Crystal; Symmetry; System; measured; Functional; Remark; Calculated band gap [eV]
AsOF; P2_1, No. 4; +1% biaxial strain in (010), no Poisson relaxation; -; HSE12; -; 5.49
InPt2Pu2; P4/mbm, No. 127; -; -; DFT-HSE06; not the ground state; 0.00
As2S3; P2_1/m, No. 11; keeping the Sb2S3 lattice; unstrained As2S3 (amorphous): optical gap = 2.32 eV (Tauc plot); HSE06+D3(BJ); -; 1.02
MgSr2Te3; P-3m1, No. 164; -; -; DFT-HSE06; -; 2.40
rocksaline WMgN2; -; -1% (0001) biaxial strain; -; DFT-HSE06; -; 1.74
ε-InSe; -; uniaxial strain ∥ [11-20]: +2.4%; unstrained InSe (P-6m2): band gap = 1.31 eV (4 K, near-band-edge photoluminescence peak); mBEEF; -; 0.79
CdAg2SiS3Te; Cm, No. 8; +2.4% biaxial strain in (001), no Poisson relaxation; -; HSE03; -; 1.23
SnPbMgTe3; P3m1, No. 156; uniaxial strain ∥ [0001]: -1.5%; -; r2SCANh; -; 0.61
Ta2Nb4FeIr; Pm; on the lattice of Ta2V4FeIr; -; DFT-HSE06; -; 0.00
Ag5Co2Ru3; R-3m, No. 166; -; -; BEEF-vdW; -; 0.00
CuNaH2S2; Pm, No. 6; -; -; PBE0; -; 3.69
C8H16N2O8S2; P-1, No. 2; at 1.5 GPa; -; DFT (LDA); -; 2.88
In5AlN4P2; P3m1; +2% uniaxial strain along [11-20], other dimensions held; -; DFT-r2SCAN; -; 0.00
ordered SrTe0.75S0.25; Pm-3m, No. 221; uniaxial strain ∥ [001]: +1%; -; PBE0; -; 3.47
CuAgSe6; C2/m, No. 12; +2% (100) biaxial strain; -; rev-vdW-DF2; -; 0.00
NiCoAs; P4/nmm, No. 129; -; -; DFT-r2SCAN; -; 0.00